[r²SCAN, Reuss's bound at 300 K] Cu₂AgPSe₄ in I-42m: r2SCAN Reuss-averaged bulk modulus at 300 K = 62.2 GPa
[r²SCAN, Reuss's bound at 300 K] SnCr₄Se₈ in F-43m: r2SCAN Reuss-averaged bulk modulus at 300 K = 49.2 GPa
[r²SCAN, Reuss's bound at 300 K] kesterite Ag2ZnGeS4 in I-4: r2SCAN Reuss-averaged bulk modulus at 300 K = 63.1 GPa
[r²SCAN, Reuss's bound at 300 K] CaCu5-type Ni₅La: r2SCAN Reuss-averaged bulk modulus at 300 K = 139.0 GPa [measured: bulk modulus 137.4 GPa (ultrasound)]
[r²SCAN+rVV10, Reuss's bound at 300 K] ordered Ga₀.₅Al₀.₅Sb in R3m: r2SCAN Reuss-averaged bulk modulus at 300 K = 55.2 GPa
[r²SCAN, Reuss's bound at 300 K] clinopyroxene MgGeO₃ in C2/c: r2SCAN Reuss-averaged bulk modulus at 300 K = 116.1 GPa [measured: bulk modulus 127 GPa (high-clinoenstatite, powder, 298 K, Birch-Murnaghan fit with K' fixed at 4, high-pressure XRD)]
[r²SCAN+rVV10, Reuss's bound at 300 K] Cu2InAlTe4 in I-4: r2SCAN Reuss-averaged bulk modulus at 300 K = 53.3 GPa
[r²SCAN, Reuss's bound at 300 K] Cu₃RuLu₂Si₄ in P-4m2: r2SCAN Reuss-averaged bulk modulus at 300 K = 132.8 GPa
[r²SCAN, Reuss's bound at 300 K] hexagonal Pd₂Ge in P-62m: r2SCAN Reuss-averaged bulk modulus at 300 K = 154.3 GPa
[r²SCAN, Reuss's bound at 300 K] Pd₉MnLa₂ in P4/mmm: r2SCAN Reuss-averaged bulk modulus at 300 K = 119.4 GPa
[r²SCAN, Reuss's bound at 300 K] WNi6Al in P4/mmm: r2SCAN Reuss-averaged bulk modulus at 300 K = 220.7 GPa
[r²SCAN+rVV10, Reuss's bound at 300 K] ilmenite-type CuVO3 in R-3: r2SCAN Reuss-averaged bulk modulus at 300 K = 159.0 GPa